With HISS, we obtain for Si2N2O (Cmc21) a calculated widest gap near the Fermi level of 7.456 eV and a calculated gap between filled and empty levels of 7.456 eV.

With rVV10, we obtain for trigonal Hf₂SnS₆ (P3̄1m) a bulk modulus of 37 GPa.

Calculations on Ir on the Pt site (Ir_Pt) in rhombohedral Pt₂PdSi₄ (R3̄m) (substitution level 1/8) with N12 yield a density of states within about 0.4 eV of the Fermi level of 0.336 states/eV per atom.

With DFT-r2SCAN, we obtain for the (100) surface of BaIrGe (P4/nmm) (10.5 Å film) a surface energy of 0.79 J/m².

With r2SCAN+rVV10, we obtain for the (001) surface of BiNbO4 (I41/a) (8.4 Å film) a calculated smallest direct gap of 3.418 eV. As measured, bulk BiNbO4 (P-1) has a band gap of 3.36 eV (powder, diffuse reflectance).

With DFT-HSE06, we obtain for a neutral Ru vacancy defect (Vac_Ru) in rhombohedral La₂RuSi (R3m) (calculated in a cell of 28 atoms) (remark: doubtful: the average over energy may be far from the value at the Fermi level itself, and can even change the other way) a density of states within about 0.4 eV of the Fermi level of 0.784 states/eV per atom.

Calculations on Ta on the vanadium site (Ta_V) in cubic VRh₃ (Pm3̄m) (substitution level 1/8) with DFT-HSE06 yield a density of states within about 0.4 eV of the Fermi level of 0.416 states/eV per atom.

Calculations on Sb on the Se site (Sb_Se) (site 4 of 4) in monoclinic yttrium fluoroselenide (P2₁/m) (substitution level 1/16) with DFT-HSE06 yield a net spin moment of the cell of 1 μB and a largest spin moment on one atom of 0.440 μB.